formula  space group  case  method  result  lab value
YNi$_2$Zn  Fm-3m, No. 225  -  r²SCAN  bandwidth of hyperbolic dispersion 0.00 eV; chroma in the L*a*b* color space 3; L* 81; color coordinate a* -2; CIE 1976 colour parameter b* -2; lowest principal plasma energy 6.05 eV  -
Ti$_2$TaGe$_2$  Cmmm, No. 65  -  r²SCAN  D$_{calc}$ 8.71 g/cm³; energy relative to the most stable decomposition products 38 meV atom⁻¹; cohesive energy of the solid 5.61 eV/atom; DOS at the Fermi level 0.43 per eV per atom  -
Cs$_2$PbF$_4$  Pbcn, No. 60  -  r²SCAN  volume 24.7 Å3/atom  -
PtSO$_4$  C2/c, No. 15  -  HSE06  calculated minimum direct energy gap 3.66 eV  -
Zn$_2$(HPO$_3$)$_2$·5H$_2$O  P-1, No. 2  -  r²SCAN  volume 9.9 Å3/atom  volume = 10.13 Å³/atom (diffraction)
chalcopyrite CdGeP2  I-42d  -  r²SCAN+rVV10  static dielectric constant κ 13.0  static permittivity = 12.02 (chalcopyrite)
NaLiGa$_2$Te$_4$  I-4, No. 82  -  r²SCAN+rVV10  pressure coefficient of the mean refractive index 13.26 10⁻³ per GPa; maximum stress-optic constant C 131.6 per TPa; max. AOFM for longitudinal acoustic waves 32.05 10⁻¹⁵ s³/kg; max. Brillouin FOM (n⁷p²/ρv) 504.4 10⁻⁹ m² s/kg  -
CsK$_2$PdH$_3$  P4/mmm, No. 123  -  r²SCAN  E$_{form}$ -0.29 eV/atom  -
CaCdIn$_6$  Fm-3m, No. 225  wavelength: 633, thickness: 10  GGA-PBEsol  chroma in the L*a*b* color space 4; solar absorption efficiency of a flat surface 13 %; visible light transmission (VLT) at 10 nm film thickness 21 %; bandwidth of hyperbolic dispersion 0.00 eV; reflectivity difference ΔR between polarisations at λ = 633 nm 0 points; spectrally averaged (400–700 nm) volume-normalised absorption of a small nanosphere in water 7.3 μm² per μm³  -
tetragonal As1 K2 O4 Rb1  I-42m  -  r²SCAN  magnetic moment 0.00 Bohr magnetons per atom  -
K$_2$InSb$_2$  Pnma, No. 62  -  r²SCAN+rVV10  magnetic moment 0.00 Bohr magnetons per atom  -
Cs$_2$Se$_3$S$_2$  P2$_1$2$_1$2$_1$, No. 19  -  r²SCAN+rVV10  D$_{calc}$ 4.09 g/cm³; energy relative to the most stable decomposition products 4 meV atom⁻¹; cohesive energy of the solid 3.02 eV/atom  -